DFT results

crystal	symmetry	system	method	calculated bandgap energy [eV]	measured
rhombohedral sodium hexafluoroarsenate(V)	-	-	GW (G0W0 from PBE)	9.44	-
ordered Si0.5Ge2.5P4	Pm	-	DFT-HSE06	0.18	-
KAuS5	Ibam	-	DFT-PBE	1.79	-
Ba2ZnMoO6	Fm-3m	-	HSE06@PBE	4.11	-
tungsten(IV) selenide (WSe2)	-	ultrathin sheet	HSE03	1.84	-
W2SSe3	P-3m1	P-3m1 order with 5% unlike pairs	GFN1-xTB (tight binding)	1.11	-
ordered Mg0.5Zn2.5Sb2	P-42m	at 4.5 GPa	DFT-PBE	0.00	-
KScZr2O6	Amm2	at 16 GPa	HSEsol	5.25	-
rock-salt lithium iodide	-	-	DFT-r2SCAN	5.01	band gap = 5.9 eV
KLaTiO4	P4/nmm	-	DFT-PBEsol	2.40	band gap = 4.09 eV (powder)
Li2H2OS	Pm	-	DFT-PBE	3.21	-
Ba2HfPbO6	Cmmm	on the lattice of Sr2HfPbO6	HSE06@PBE	2.22	-
boron nitride (BN)	P-6m2	-	HSE06@PBE	5.63	optical gap = 6.04 eV (deep-UV cryogenic micro-photoluminescence of the exciton)
ordered Zr0.5Ti0.5Si	Pmn21	+2% biaxial strain in the (010) plane, other dimensions held	DFT-r2SCAN	0.00	-
Hf2GeSiO8	I-4	-	DFT-PBE	4.26	-
HfNb5Ti4Si6	Amm2	-	DFT-PBE	0.00	-